Calculated properties

(101̄0)-oriented Al₂C₂Hf₃Ta surface (space group P3m1, No. 156)
functional: DFT (LDA)
surface energy: 2.29 J m-2

PrSnGe (space group Cmcm)
functional: r2SCAN+rVV10
theoretical density: 7.08 g/cc
signed distance to the hull of all other phases (positive above): 5 meV atom⁻¹
total density of states (TDOS) at E_F: 0.43 per eV per atom

BiLiNd (space group Pnma, No. 62)
functional: r2SCAN+rVV10
B_0: 48 GPa

C₂N₄Si (space group Pn3̄m, No. 224), Sᵢ
functional: r2SCAN, against HSE06's band edges
donor transition level below the conduction band minimum: 4.31 eV
acceptor transition level relative to the valence band maximum: 2.66 eV
depth of the defect's deepest level from the nearer band edge: 2.66 eV

As₄Cd₂SiSn (space group I4̄, No. 82)
functional: r2SCAN+rVV10
theoretical density: 5.41 g/cc
cohesive energy E_c: 3.08 eV per atom

ThAl3 (space group P63/mmc)
functional: DFT-r2SCAN
B_0: 89 GPa

TiPd5Ge (space group P4/mmm), (001) surface
functional: DFT-r2SCAN
workfunction: 5.05 eV

Ta₆W (space group R3̄, No. 148)
functional: r2SCAN+rVV10
formation energy: -0.02 eV per atom

As₃BaFe₃ (space group P2₁/m, No. 11)
functional: DFT-r2SCAN
average volume per atom: 20.8 Å³/atom

(101̄0)-oriented C₂GeTi₃ MAX phase surface
functional: DFT-r2SCAN
workfunction: 3.99 eV

(100)-oriented K₂Mo₃Se₁₈ surface (space group P2₁, No. 4)
functional: RPBE
remark: relaxed again to an a axis 7% longer than its try's
N adsorption energy (RPBE): 2.32 eV

C₆Ta₅V (space group C2/m, No. 12)
functional: DFT-PBEsol
B_0: 336 GPa

BGa₃N₄ (space group Cm, No. 8)
functional: DFT-r2SCAN
formation energy: -0.56 eV per atom

CuSiTa (space group Pnma, No. 62)
functional: DFT-r2SCAN
elongation of the equilibrium morphology: 1.03
Wulff shape flatness: 1.03
relative area of the most exposed facet family in the Wulff construction: 39 %
Wulff-shape surface energy Σγ_hkl A_hkl/ΣA_hkl: 2.143 J m-2
formation energy of a 5-nanometer particle: -0.184 eV per atom
sphericity of the Wulff shape: 0.94

(101)-oriented Br₄₀Hg₇SnTl₂₄ surface (space group I4̄m2, No. 119)
functional: DFT-r2SCAN
surface energy: 0.10 J m-2

(0001)-oriented InS₃Si surface (space group P3̄1m, No. 162)
functional: the study of adsorption in HSE06 (starting from r2SCAN's structures)
H adsorption energy (HSE06): 1.42 eV

TeZn (space group F4̄3m, No. 216)
functional: DFT-r2SCAN
high-frequency dielectric constant ε_∞ (r2SCAN): 7.84
experimental value: electronic permittivity = 7.28

Sr23CaHf4O32 (space group Cmmm)
functional: DFT-r2SCAN
magnetization M: 0.00 Bohr magnetons per atom

SeTeW (space group C2/m, No. 12)
functional: r2SCAN+D4
formation energy: -0.35 eV per atom

CdCl₃₂Mg₃Tl₂₄ (space group Pm3̄m, No. 221)
functional: HSEsol
formation energy: -1.18 eV per atom

(102)-oriented Ag₂CdSiTe₄ surface (space group I4̄2m, No. 121)
functional: r2SCAN+rVV10
surface energy: 0.40 J m-2

Ge₅Ti₆ (space group Ibam, No. 72)
functional: r2SCAN+rVV10
average volume per atom: 15.7 Å³/atom
experimental value: volume = 16.00 Å³/atom (diffraction)

Li2Mn3O7 (space group P-1)
functional: DFT-r2SCAN
shear modulus of elasticity: 54 GPa
Young's modulus (Y): 138 GPa

Ba₃GeO₅ (space group P4/ncc, No. 130)
functional: DFT-r2SCAN
magnetization M: 0.00 Bohr magnetons per atom

Au₂BiCa₂ (space group Cmmm, No. 65)
functional: r2SCAN+rVV10
formation energy: -0.84 eV per atom

RhScZn (space group I4mm, No. 107)
functional: DFT-r2SCAN
magnetization M: 0.00 Bohr magnetons per atom

Sc2CoP (space group Amm2)
functional: DFT-r2SCAN
surface energy for the energetically favored orientation and termination: 1.32 J m-2

(201̄)-oriented CuHf₂Si₂ surface (space group C2/m, No. 12)
functional: learned potential, on a structure that it relaxed and DFT didn't
CO adsorption energy E_ads by machine-learned force field (MLFF-optimised geometry, not re-optimised with DFT): -1.02 eV

Cu3PSe2S2 (space group Pmn21), Co on Cu's site
functional: the study of a defect (r2SCAN, against HSE06's band edges)
defect formation energy (DFE) with E_F at the center of the band gap, under defect-favoring growth conditions: 0.99 eV
E_form (lowest-energy defect site, midgap E_F, growth conditions favouring the defect): 0.99 eV

NbRu₃Ta₂ (space group Pmma, No. 51)
functional: DFT-r2SCAN
theoretical density: 13.33 g/cc
signed distance to the hull of all other phases (positive above): 47 meV atom⁻¹
cohesive energy E_c: 7.22 eV per atom
total density of states (TDOS) at E_F: 0.51 per eV per atom

IrCd7Zn8Sn16Sb32 (space group P-4)
functional: r2SCAN+rVV10
average volume per atom: 32.4 Å³/atom

AgCuSiTe₄Zn (space group Pc, No. 7)
functional: DFT-HSE06
formation energy: -0.31 eV per atom